Simulation summary

When Al2In5P5Sb2 (space group R3m, #160) is calculated with rev-vdW-DF2, the computed band gap is 0.00 eV.
When NbO4Sb (space group Pmn21, #31) is calculated with GGA-PBE, the volume is 19.4 Å³ per atom. When NbO4Sb (Pna21) is measured, the volume is 13.47 Å³/atom (diffraction).
When AuF5K2 (space group Cmcm, #63) is calculated with PBE+D3(BJ), the volume is 22.8 Å³ per atom.
We ran SCAN on Cs2F6Si (space group Fm-3m, #225) and found that its volume is 19.4 Å³ per atom. In the lab, Cs2F6Si (Fm-3m) shows a volume of 19.52 Å³/atom (diffraction).